{"formula": "tetragonal perovskite O3PbTi", "xc": "PBE0", "calculated minimum direct band gap [eV]": 4.616}
{"formula": "AlGa2N4Sc", "sg": "P-42m", "case": "pressure: 4 GPa", "xc": "hybrid DFT (HSE06)", "calculated minimum direct band gap [eV]": 4.376}
{"formula": "BaPbZr2O6", "sg": "Pmm2", "case": "-0.5% uniaxial strain along [010]", "xc": "DFT-LDA", "calculated minimum direct band gap [eV]": 3.448}
{"formula": "Pt3SeS5", "case": "sheet, +0.75% biaxial strain in its plane", "xc": "HSE06@PBE", "calculated minimum direct band gap [eV]": 2.646}
{"formula": "In4Sb3P", "sg": "P-43m", "case": "on the lattice of Ga4Sb3P", "xc": "DFT (r2SCAN)", "calculated minimum direct band gap [eV]": 0.876}
{"formula": "GeSi11", "sg": "P3m1", "xc": "hybrid DFT (HSE06)", "calculated minimum direct band gap [eV]": 2.103}
{"formula": "CdMg3S3Te", "sg": "P3m1", "xc": "HSE06@PBE", "calculated minimum direct band gap [eV]": 1.745}
{"formula": "GeSiSn2", "sg": "P-4m2", "case": "uniaxial strain ε = +0.5% along [110]", "xc": "PBE0", "calculated minimum direct band gap [eV]": 1.210}
{"formula": "HfO4Zr", "sg": "P-4m2", "case": "uniaxial strain ε = -0.8% along [110]", "xc": "DFT (r2SCAN)", "calculated minimum direct band gap [eV]": 4.872}
{"formula": "S3SeW2", "case": "2D sheet", "xc": "DFT (PBEsol)", "calculated minimum direct band gap [eV]": 1.869}
{"formula": "CaF2", "sg": "Fm-3m", "xc": "GW (G0W0 from PBE)", "calculated minimum direct band gap [eV]": 10.91, "experiment": "smallest direct gap = 12.1 eV (far-UV reflectance)"}
{"formula": "BGaIn2N4", "sg": "Cm", "case": "pressure: 6 GPa", "xc": "GW (G0W0 from PBE)", "calculated minimum direct band gap [eV]": 0.976}